With r²SCAN+D3(BJ), we obtain for Cs₂PoI₆ in Fm3̄m (+3% isotropic strain within the (110) plane) a calculated E_g of 1.72 eV.
With r²SCAN, we obtain for NaMoIn₂F₆ in Fm3̄m (remark: doubtful) a hole eff. mass (directional harmonic avg.) of 7.860 m_e.
With PET-OMat-S (machine-learned potential), we obtain for SrCaNI in P6̄m2 (P3m1 atomic arrangement with 0% mixed pairs) a formation energy per atom of -1.20 eV atom⁻¹.
With GFN1-xTB (tight binding), we obtain for Ti6O in P-31c (+2% biaxial strain in the (0001) plane) an atomic volume of 16.2 Å^3/atom. In the lab, unstrained Ti6O (P-31c) shows a volume of 15.49 Å³/atom (diffraction).
Calculations on Pd₂Cu₁₃ in P1̄ with GGA-PBEsol (remark: without LO-TO splitting) yield a maximum zone-center phonon frequency (no LO-TO splitting) of 248 1/cm.
With HSE, we obtain for FrKAlAgCl6 in F-43m an atomic volume of 26.9 Å^3/atom.
Calculations on YSe in Fm-3m (on the lattice of YPo) with GGA-PBEsol (remark: without LO-TO splitting) yield a maximum zone-center phonon frequency (no LO-TO splitting) of 103 1/cm.
With GGA-PBEsol, we obtain for RuCo₄NiAl₂ in R3̄m an atomic volume of 11.5 Å^3/atom.
With RPA@r²SCAN, we obtain for KTaO₃ in R3̄ a formation energy per atom of -2.82 eV atom⁻¹. Experimentally, KTaO3 (perovskite, Pm-3m) has a formation enthalpy of -1408 kJ/mol (powder, calorimetry).
With PET-OMAD-S (machine-learned potential), we obtain for SrRu2GeAs in Fmm2 (Fmm2 order) a formation energy per atom of -0.60 eV atom⁻¹.
With GGA-PBEsol, we obtain for Ba₂CaMnO₆ in Fm3̄m a net magnetization of 0.10 μ_B/atom.
With PBE0, we obtain for Ca2CdSn in Fm-3m a calculated E_g of 0.00 eV.
Calculations on SrSnO₃ in Imma (-1% isotropic strain within the (100) plane) with LMBJ yield an electron band mass of 0.37 m_e.
With r²SCAN, we obtain for Ga₂Al₃N₃P₂ in R3m a formation energy per atom of -0.72 eV atom⁻¹.
With PBEsol+DMFT, we obtain for Ti₃InO in Cmcm a highest long-lived on-site d-electron moment in the paramagnetic (PM) phase of 0.246 μ_B, a largest equal-time local magnetic moment of any d shell of 1.651 μ_B and a quasiparticle mass enhancement of 1.311.
With r²SCAN+rVV10, we obtain for tetragonal SrMoO₄ an electron band mass of 2.50 m_e.